According to DFT (PBEsol), RhIr₃O₈ [Cmmm] has a calculated band gap E_g of 0.00 eV.

According to hybrid DFT (HSE06), cubic SRO (at 7.5 gigapascals) has a maximum spin magnetic moment on a single atom of 1.097 Bohr magnetons. In the lab, SrRuO3 (Pnma) shows an ordered moment of 1.4 μB (for Ru, at a low temperature, by neutron diffraction, on a powder).

According to DFT (PBE), B₁₂PbSn [P4/mmm] (at 3 gigapascals) has a lattice constant a of 4.184 Å, a c-axis lattice parameter of 8.369 Å, a D_calc of 5.163 g/cm3, a mean distance to the closest neighbouring atom of 1.891 Å, a min. B–1NN distance of 1.686 Å and a distance from B to its farthest first-shell neighbor of 1.764 Å.

According to DFT (LDA), a two-dimensional structure of vanadium diselenide (in the unit cell of VS₂) (remark: without LO-TO splitting) has a highest phonon wavenumber at q = 0 (without LO–TO splitting) of 416 1/cm.

At the DFT (PBE) level, WMoSi4 [P4/mmm] shows an electronic density of states near the Fermi level (within about 0.2 eV) of 0.086 states/eV per atom.

At the DFT (r2SCAN) level, ordered Hf₀.₅Ti₀.₅SiO₄ [Pmmm] shows a calculated minimum vertical band gap of 1.960 eV.

According to DFT (LDA), ordered Sn₀.₁₂₅Si₀.₈₇₅C [Pm] (strained +6.75% in shear between [010] and [001]) has a calculated minimum vertical band gap of 1.721 eV.

At the DFT (r2SCAN) level, a sheet of Bi2SeTe2 (-2% uniaxial strain in its plane, at right angles to a shortest lattice vector) (remark: doubtful) shows an ionization potential (IP) of 6.11 eV.